Computed values

Within HSE06, monoclinic In2Ga2BNP4 (space group Cm) is found to have a computed bandgap energy of 0.7 eV.
hexagonal SrPt3Si2 (space group P6/mmm) was studied in HSE06 (remark: doubtful: it includes the strain energy of another functional's geometry), where its formation energy per atom equals -0.9 eV atom⁻¹.
LiPd2Au9 (space group P-3m1) was studied in OFR2, where its formation energy per atom equals -0.2 eV atom⁻¹.
indium(III) antimonide (InSb) was studied in PBEsol, where its V/N equals 35 Å3/atom. In experiments on it, the volume is 33.98 Å³/atom (diffraction).
tetragonal CuY2ScN (space group P4/mmm) was studied in PBEsol, where its c33 equals 227.1 GPa, its c44 equals 50.85 GPa, its Drude plasma energy ħω_p averaged over directions equals 3.066 eV, its in-plane Drude plasma frequency equals 2.947 eV, its ωp ∥ c equals 3.291 eV and its direction-averaged resistivity scaling figure of merit (ρ0λ) equals 17.47 10⁻¹⁶ Ω m².
rhombohedral BaSrSe2O6 (space group R-3) was studied in MACE-MPA-0+D3(BJ) (machine-learned potential), where its c44 equals 21.84 GPa, its Poisson's ratio (Voigt–Reuss–Hill average) equals 0.325, its aggregate compressional wave velocity VP equals 4.172 km s⁻¹, its shear sound speed (polycrystalline) equals 2.123 km s⁻¹ and its θD^el equals 269.2 K.
orthorhombic tridymite (silicon dioxide) (space group C2221) (-2% biaxial strain in the (100) plane) was studied in PBEsol, where its V/N equals 15 Å3/atom. Experimentally, unstrained SiO2 (C2221) has a volume of 15.08 Å³/atom (diffraction).
rutile germanium oxide (space group P42/mnm) was studied in LDA, where its formation energy per atom equals -2.0 eV atom⁻¹. When it is measured, the formation enthalpy is -580.1 kJ/mol (298.15 K).